Simulation summary

Tl3SbS3 [R3m, #160] was studied in PBE, where its static dielectric constant ε_0 equals 20.7.
Within PBEsol, cubic boron monoarsenide [F-43m, #216] (applied [001]–[110] shear of +1.12%) is found to have a static dielectric constant ε_0 of 10.0.
GaAl3N4 [P3m1] (-0.8% uniaxial strain along [0001]) was studied in PBEsol, where its static dielectric constant ε_0 equals 9.0.
MgV2O6 [C2/m] (at 2 GPa) was studied in PBEsol, where its static dielectric constant ε_0 equals 19.9.
double perovskite barium yttrium niobate was studied in PBE, where its static dielectric constant ε_0 equals 80.0. In the lab, it shows a static permittivity of 29 (ceramic, 300 K, at 4.9 GHz).
Within r2SCAN, Ge3N4 [P31c] (-1.6% biaxial strain in the (0001) plane) is found to have a static dielectric constant ε_0 of 9.2. In experiments on Ge3N4 (phase not stated), the static permittivity is 6.5 (film).
Within PBEsol, AlBN2 [Cm, #8] (+0.8% isotropic strain within the (100) plane) is found to have a static dielectric constant ε_0 of 9.8.
GeHfO4 [F-43m, #216] was studied in r2SCAN+D3(BJ)-ATM, where its static dielectric constant ε_0 equals 3.9.
Within PBE, titanium(IV) oxide [Pnma, #62] is found to have a static dielectric constant ε_0 of 14.5. As measured, TiO2 (phase not stated) has a static permittivity of 90 (ceramic, typical value, at 60 Hz).
SnGe2SiO8 [Cmmm, #65] was studied in PBEsol, where its static dielectric constant ε_0 equals 14.7.
Within PBEsol, wurtzite beryllium monoxide (+1% isotropic strain within the (0001) plane) is found to have a static dielectric constant ε_0 of 7.3. As measured, unstrained BeO (wurtzite, P63mc) has a static permittivity of 6.5 (293 K, at 1 MHz).
Ba2ZrPbO6 [P4/mmm] was studied in LDA, where its static dielectric constant ε_0 equals 41.5.
Within PBE, ZrSiC2 [P3m1, #156] (remark: doubtful) is found to have a static dielectric constant ε_0 of 22.8.
rhombohedral perovskite potassium metaniobate (+1% strain along [11-20], no Poisson relaxation) was studied in PBE, where its static dielectric constant ε_0 equals 25.5. Experiment gives unstrained KNbO3 (Amm2) a static permittivity of 1000 (single crystal, component paired with r42).
cubic barium metastannate was studied in PBEsol, where its static dielectric constant ε_0 equals 22.3. Measurements on BaSnO3 (Pm-3m) find a static permittivity of 17 (perovskite).
Within PBEsol, AlGaP2 [P-4m2, #115] (+3% strain along [100], no Poisson relaxation) is found to have a static dielectric constant ε_0 of 12.0.
Within PBEsol, lithium indium disulfide [P3m1, #156] (remark: doubtful) is found to have a static dielectric constant ε_0 of 10.4.
Within PBE, rutile germanium oxide (+1% isotropic strain within the (001) plane) (remark: doubtful) is found to have a static dielectric constant ε_0 of 16.5. When unstrained GeO2 (P42/mnm) is measured, the static permittivity is 14.5 (single crystal, in the basal plane, infrared reflectance).
Within PBE, ZnMg5O6 [P2/m, #10] (applied [001]–[100] shear of +0.75%) is found to have a static dielectric constant ε_0 of 12.7.
Within r2SCAN, HLuO2 [Pmn2_1, #31] is found to have a static dielectric constant ε_0 of 11.6.
lithium zinc thiophosphate [I-4, #82] (at a pressure of 2 GPa) was studied in r2SCAN, where its static dielectric constant ε_0 equals 7.1.
InYN2 [Cmmm, #65] was studied in PBEsol (remark: doubtful), where its static dielectric constant ε_0 equals 43.5.
Within PBE, AlGa5P6 [P3m1, #156] (-0.5% isotropic strain within the (0001) plane) is found to have a static dielectric constant ε_0 of 12.1.
Within PBEsol, Li2AgCl3 [Immm] (+0.8% biaxial strain in the (100) plane) is found to have a static dielectric constant ε_0 of 21.8.
Within PBE, cubic barium zirconium oxide (-0.5% axial strain in the [111] direction) (remark: doubtful) is found to have a static dielectric constant ε_0 of 64.7. In experiments on unstrained BaZrO3 (Pm-3m), the static permittivity is 39.
Within LDA, ZrSiO4 [F-43m] is found to have a static dielectric constant ε_0 of 4.1. As measured, ZrSiO4 (zircon, I41/amd) has a static permittivity of 12 (ceramic, approximate value).
Within PBEsol, 10H-carborundum [P3m1, #156] (+3.6% isotropic strain within the (0001) plane) is found to have a static dielectric constant ε_0 of 11.0. In the lab, unstrained SiC (phase not stated) shows a static permittivity of 10 (at high frequency).
Within PBEsol, CuCNSe [R3m] is found to have a static dielectric constant ε_0 of 5.9.
Within PBE, Li2CdSiS4 [I-4] (-3% uniaxial strain along [001], other dimensions held) is found to have a static dielectric constant ε_0 of 7.8.
Within PBE, AlGaN2 [P4/mmm, #123] (-3% strain along [001], no Poisson relaxation) is found to have a static dielectric constant ε_0 of 32.4.
α-rubidium tetrafluoroaluminate [P4/mbm, #127] was studied in PBE, where its static dielectric constant ε_0 equals 7.3.
Within PBEsol, Be4CdS5 [R3m, #160] is found to have a static dielectric constant ε_0 of 8.2.